First-principles data

crystal & space group & case & functional & remark & atomic volume [A^3/atom] & observed \\
\hline
RhCo & P-6m2 & +0.5% isotropic strain within the (11-20) plane & DFT (PBEsol) & - & 12.4 & - \\
Ru2AsTe & Pmm2 & - & DFT (r2SCAN) & - & 18.1 & - \\
ordered WSe0.25S1.75 & R3m & +1% isotropic strain within the (0001) plane & DFT (LDA) & - & 17.7 & - \\
α-zinc orthovanadate & - & +0.8% isotropic strain within the (100) plane & DFT (r2SCAN) & - & 11.2 & - \\
orthorhombic iron(II) disulfide & - & -1% isotropic strain within the (001) plane & DFT (r2SCAN) & - & 13.3 & unstrained FeS2 (Pnnm): volume 13.61 Å³/atom (diffraction) \\
beta-gallium(III) oxide & C2/m & uniaxial [010] strain of +2% & PET-OMat-S+D3(BJ) (machine-learned potential) & - & 10.9 & unstrained Ga2O3 (C2/m): volume 10.44 Å³/atom (273 K, diffraction) \\
B2 TiRu & - & pressurized to 3 GPa & DFT (PBEsol) & - & 13.9 & TiRu (Pm-3m) at ambient pressure: volume 14.47 Å³/atom (diffraction) \\
TaGe & P63/mmc & - & RPBE & - & 22.7 & - \\
CsCl-type MgAu & - & +3% isotropic strain within the (111) plane & EAM (force field) & - & 20.0 & unstrained MgAu (Pm-3m): volume 17.31 Å³/atom (diffraction) \\
beta-germanium nitride & - & - & DFT (PBEsol) & - & 12.4 & - \\
Zr2CoSi2 & C2/m & - & DFT (PBE) & - & 16.1 & - \\
perovskite KMgF3 & Pm-3m & +3% biaxial strain in the (001) plane & DFT (PBEsol) & - & 13.2 & unstrained KMgF3 (Pm-3m): volume 12.70 Å³/atom (diffraction) \\
TiSnSe4 & P3m1 & uniaxial [0001] strain of +0.75% & DFT (LDA) & - & 22.7 & - \\
Pt2Al & P63/mmc & - & EAM (force field) & doubtful: it relaxed to a cell whose proportions differ from the given one's by over 8% & 15.4 & - \\
rock-salt titanium carbide & Fm-3m & +1.5% isotropic strain within the (001) plane & MEAM (force field) & - & 11.1 & unstrained TiC (Fm-3m): volume 10.13 Å³/atom (diffraction) \\
LiScCoH5 & P4/nmm & -3% isotropic strain within the (001) plane & DFT (PBE) & - & 8.0 & - \\